Simulation summary

At the r²SCAN level, Nd5Ni6In11 [Cmmm, no. 65] shows a volume of 21.2 Å³ per atom.
According to r²SCAN, Sc4S [R-3m] has a volume of 22.8 Å³ per atom.
According to r²SCAN+rVV10, oxygen difluoride (OF2) [Pnma, no. 62] has a volume of 13.1 Å³ per atom.
At the r²SCAN level, Sr3CuAu2 [Pnma] shows a volume of 29.3 Å³ per atom.
At the r²SCAN level, Cu9In11Se20 [I-4, no. 82] shows a volume of 25.4 Å³ per atom.
According to r²SCAN+rVV10, Hg12Ga [Im-3] has a volume of 24.5 Å³ per atom.
At the r²SCAN level, UTcIr2 [P4/mmm, no. 123] shows a volume of 16.1 Å³ per atom.
According to HSEsol, CaMg15Te8S8 [C2, no. 5] has a volume of 27.6 Å³ per atom.
At the r²SCAN level, zinc-blende magnesium monosulfide shows a volume of 22.7 Å³ per atom. Measurements on MgS (Fm-3m) find a volume of 17.61 Å³/atom (diffraction).
At the r²SCAN level, Sr2ScSbO6 [P2_1/c, no. 14] shows a volume of 13.0 Å³ per atom.
At the r²SCAN+rVV10 level, ordered Sr0.2Ca0.8O [R-3m, no. 166] shows a volume of 14.3 Å³ per atom.
According to HSE06+D3, SiSe15O32 [Cm, no. 8] has a volume of 14.0 Å³ per atom.